Calculations on monoclinic Hf6TaC7 (C2/m) with PBE yield a volume per atom of 12.3 Å3/atom.
Calculations on tetragonal Sr2HfRuO6 (P4/mmm) (2.5 GPa) with SevenNet-0 (machine-learned potential) yield a volume per atom of 13.2 Å3/atom.
With PBE, we obtain for B3 BeS a volume per atom of 14.6 Å3/atom.
With SevenNet-0+D3(BJ) (machine-learned potential), we obtain for hexagonal BaTiS3 (P63/mmc) a volume per atom of 22.3 Å3/atom. In experiments on it, the volume is 22.92 Å³/atom (diffraction).
With PW91, we obtain for hexagonal CdSe ((0001) biaxial strain, ε = -0.8%) a volume per atom of 29.0 Å3/atom. Experiment gives unstrained CdSe (P63mc) a volume of 28.05 Å³/atom (diffraction).
With PET-OMat-S (machine-learned potential), we obtain for rhombohedral ordered Cd0.5Zn0.5Te (R3m) a volume per atom of 32.9 Å3/atom.
Calculations on tetragonal LiBiO2 (P4mm) with SevenNet-l3i5+D3(BJ) (machine-learned potential) yield a volume per atom of 13.5 Å3/atom. Experiment gives LiBiO2 (Ibam) a volume of 14.51 Å³/atom (diffraction).
With PET-MAD-S 1.6 (machine-learned potential), we obtain for orthorhombic CdB4Ga (Pmmm) a volume per atom of 10.5 Å3/atom.
Calculations on orthorhombic TiAl (Pnma) with PET-OMAD-S (machine-learned potential) yield a volume per atom of 15.9 Å3/atom.
With PET-OMat-S+D3(BJ) (machine-learned potential), we obtain for rhombohedral Mg2HfGeO6 (R3) ((0001) biaxial strain, ε = +2.25%) a volume per atom of 11.0 Å3/atom.
Calculations on 2H-SnS2 (P-3m1) (-0.8% biaxial strain in the (0001) plane) with LDA yield a volume per atom of 21.5 Å3/atom.
Calculations on monoclinic Cu2BiSbO4 (P21/m) with PBE+D3(BJ) yield a volume per atom of 14.2 Å3/atom.